Simulation summary

formula & space group & system & functional & result & expt. \\
\hline
ordered CdSn$_{0.5}$Si$_{0.5}$P$_2$ & I$\bar{4}$ & - & DD-r2SCANH with spin-orbit coupling & calculated VBM–CBM gap 2.12 eV & - \\
YBO3 & R-3c & - & HSE06 hybrid DFT & volume 11.9 A^3/atom & YBO3 (Cmcm): volume = 10.89 Å³/atom (diffraction) \\
MnFe$_4$ & Fmmm & - & r2SCAN meta-GGA & volumetric mass density 7.64 g/cm^3; energy relative to competing phases 86 meV per atom; cohesive energy 4.29 eV per atom; DOS(E$_F$) 0.78 per eV per atom & - \\
MgZrO$_3$ (magnesium zirconate) & R3c & (01$\bar{1}$5) face & r2SCAN meta-GGA & surface formation energy 1.78 J m⁻² & - \\
InTeS & P2$_1$/c & - & r2SCAN+rVV10 & volumetric mass density 5.41 g/cm^3; energy relative to competing phases 77 meV per atom; cohesive energy 3.22 eV per atom & - \\
RaBiO$_2$Cl & Cmcm & - & r2SCAN+rVV10 & shear modulus 20 GPa; E-modulus 52 GPa & - \\
Mn$_2$Ni & I4/mmm & - & PBEsol+DMFT at 600 K with a fixed double counting, paramagnetic & energy gap from paramagnetic DMFT 0.0 eV; max. local √⟨m_z²⟩ (DMFT) 3.66 μB; maximum persistent local moment μ$_{loc}$ (one Cartesian component, paramagnetic DMFT) 3.49 μB & - \\
MgGeF6 & R-3 & - & r2SCAN meta-GGA & magnetization M 0.00 μB per atom & - \\